Computed values

Calculations on Ba2ZrTe2Se2 (Pbam) with HSE06 yield a calculated electronic band gap of 1.3 eV. With HSE06, we obtain for GaSbS (Pnma) a calculated electronic band gap of 1.7 eV. Calculations on Lu2AgSi3 (Imm2) with LDA yield a calculated electronic band gap of 0.0 eV. Calculations on Li2GeV2O8 (P-4) with HSE06 yield a calculated electronic band gap of 4.9 eV. With r2SCAN, we obtain for Sc3ZnH4 (P4/mmm) a calculated electronic band gap of 0.0 eV. With HSE06, we obtain for In3As2P (P3m1) a calculated electronic band gap of 0.7 eV. As measured, In3As2P (alloy, F-43m) has a band gap of 0.7 eV (0 K, transmission edge and photoluminescence). With HSE06, we obtain for NbSiO4 (I4_1/amd) a calculated electronic band gap of 2.2 eV. Calculations on Ba3CdCo2O6 (C2) with r²SCAN+U yield a calculated electronic band gap of 1.5 eV. With HSE06, we obtain for Zr3O3N2 (Cmcm) a calculated electronic band gap of 4.1 eV. Calculations on Sc3BeB5 (P-62m) with r2SCAN yield a calculated electronic band gap of 0.0 eV. Calculations on ordered WTe0.5S1.5 (Pm) with DD-r²SCANH with spin-orbit coupling yield a calculated electronic band gap of 1.2 eV. With r²SCANh, we obtain for InPaO3 (Pm-3m) a calculated electronic band gap of 3.0 eV. With HSE06, we obtain for silicon ditelluride (P2_1/c) a calculated electronic band gap of 1.6 eV. With r2SCAN, we obtain for Sc9Mg3O2 (P-3m1) a calculated electronic band gap of 0.0 eV. Calculations on Sc7HfIr16Al8 (Fm-3m) with r2SCAN yield a calculated electronic band gap of 0.0 eV. With HSE06, we obtain for Y3AlPo6 (Cmc2_1) a calculated electronic band gap of 1.4 eV.